Simulation summary

| formula | symmetry | system | functional | remark | result | experiment |
|---|---|---|---|---|---|---|
| Cd2 Hg1 Mg3 Te6 | #156 | - | r²SCAN | without LO-TO splitting | ω_max(Γ) 274 cm⁻¹ | - |
| In3 Ir2 Pd1 | #123 | - | SCAN | - | D(E) averaged from about 0.4 eV below to about 0.4 eV above EF 0.246 states/eV per atom | - |
| Al1 As4 B3 | #160 | under an applied pressure of 5 GPa | r²SCAN | - | dilatation ΔV/V -4.022 % | - |
| Ag1 Bi1 Pb1 | #186 | cell parameters taken from CdAgBi | r²SCAN | - | lowest optical phonon frequency at Γ (imaginary shown as negative) 45.25 cm⁻¹ | - |
| LuWN3 | P21/m | - | GGA-PBEsol | doubtful | ε(0) 20.3 | - |
| Ba1 Ca1 H1 Sb1 | #187 | - | B1WC | - | calculated energy band gap 1.59 eV | - |
| Lu2 O7 Ti2 | #12 | - | r²SCAN | - | volume per atom 14.2 Å^3/atom | - |
| Cs2BaZn2Se3S | Cm | - | r²SCAN | - | lowest optical phonon frequency at Γ (imaginary shown as negative) 39.51 cm⁻¹ | - |
| wurtzite SiGe | P63mc | +2.4% shear strain between [11-20] and [0001] | DFT-LDA | - | lowest optical phonon frequency at Γ (imaginary shown as negative) 66.32 cm⁻¹ | - |
| Ag2 Be1 S4 Sn1 | #121 | - | SCAN | - | calculated Eg^dir 0.769 eV | - |
| Ag1 Ga1 Sn1 Y1 | #47 | - | GGA-PBEsol | - | lowest optical phonon frequency at Γ (imaginary shown as negative) 66.79 cm⁻¹ | - |
| Cs3 P1 S3 | #160 | [1-100] axis strained uniaxially by +1.5% | GGA-PBEsol | without LO-TO splitting | ω_max(Γ) 440 cm⁻¹ | - |
| Ca4 Pb1 Te5 | #139 | shear strain of +5.4% between the [100] and [001] directions | r²SCAN | without LO-TO splitting | ω_max(Γ) 187 cm⁻¹ | - |
| Al1 K1 S2 | #166 | - | DFT-LDA | - | elastic stiffness coefficient c13 33.18 GPa; elastic stiffness coefficient c33 122.9 GPa; elastic stiffness coefficient c44 37.13 GPa; Hill-averaged Poisson ratio 0.251; longitudinal wave velocity of the polycrystalline aggregate 6.480 km/s; shear sound speed (polycrystalline) 3.735 km/s | - |
| Al1 Hf1 Ir1 | #216 | - | GGA-PBEsol | - | D(E) averaged from about 0.2 eV below to about 0.2 eV above EF 1.774 states/eV per atom; Fermi velocity averaged over the Fermi surface 1.890 10⁵ m/s | - |
| B2 ScPt | Pm-3m | - | DFT-LDA | - | volume per atom 16.8 Å^3/atom | volume 17.45 Å³/atom (diffraction) |
| orthorhombic LaScO₃ | - | (001) in-plane biaxial strain of +1.6% | GGA-PBEsol | - | strain energy 5.336 meV per atom; mean in-plane stress (negative in compression) 4.008 GPa | - |
| InBiTa2O8 | P-1 | - | r²SCAN | - | orientationally averaged electronic relative permittivity εr,∞ 5.250; orientationally averaged refractive index in the long-wavelength limit 2.291 | - |
| Au | - | - | GGA-PBEsol | - | volume per atom 17.0 Å^3/atom | volume 16.96 Å³/atom (diffraction) |
| In2 Si2 Y1 | #139 | cell parameters taken from Mg₂YSi₂ | r²SCAN | - | calculated energy band gap 0.00 eV | - |
| Al4 La2 Mg1 Zn3 | #115 | - | HSE | - | D(E) averaged from about 0.2 eV below to about 0.2 eV above EF 0.254 states/eV per atom; arithmetic mean of the Voigt and Reuss shear moduli 49.66 GPa; Young's modulus (Voigt–Reuss–Hill average) 119.7 GPa; elastic stiffness coefficient c11 127.4 GPa; elastic stiffness coefficient c12 26.38 GPa; elastic stiffness coefficient c13 47.62 GPa | - |
| MgZn4Se5 | I-4m2 | - | GGA-PBEsol | - | ε(0) 9.7 | - |
| Al1 Mo1 | #65 | - | HSE | - | D(E) averaged from about 0.2 eV below to about 0.2 eV above EF 0.373 states/eV per atom; Fermi velocity averaged over the Fermi surface 9.592 10⁵ m/s | - |
| Mg2 S3 Se1 Zn2 | #35 | - | HSE | - | volume per atom 22.1 Å^3/atom | - |
| Ca1 Cd3 Cl4 F4 | #6 | - | DFT-LDA | doubtful | directionally averaged hole effective mass (harmonic mean) 1.964 m_0 | - |
| tetragonal AgO | - | - | DFT-LDA | doubtful: the gap is so narrow that the bands may be crossed or inverted | calculated Eg^dir 0.402 eV | - |
| Cu3 Nb1 Se3 Te1 | #160 | - | r²SCAN | - | electron effective mass 1.03 m_0 | - |
| Cu2 In1 Pd3 | #164 | - | WC | - | formation energy from the elements -0.08 eV atom⁻¹ | - |
| Pb3 S1 Te3 Zn1 | #160 | - | r²SCAN | without LO-TO splitting | ω_max(Γ) 193 cm⁻¹ | - |
| Cd1 Ru2 Y3 | #123 | - | GGA-PBEsol | - | (ρλ)_ab 11.00 10⁻¹⁶ Ω m²; (ρλ)_c 13.45 10⁻¹⁶ Ω m²; Hill-averaged Poisson ratio 0.325; longitudinal wave velocity of the polycrystalline aggregate 4.197 km/s; shear sound speed (polycrystalline) 2.136 km/s; Debye temperature derived from elastic moduli 258.2 K | - |
| As1 Br1 S1 | #2 | - | rVV10 | without LO-TO splitting | ω_max(Γ) 309 cm⁻¹ | - |
| Pt2 Sc1 Sn1 | #194 | - | HSE | - | D(E) averaged from about 0.2 eV below to about 0.2 eV above EF 0.297 states/eV per atom | - |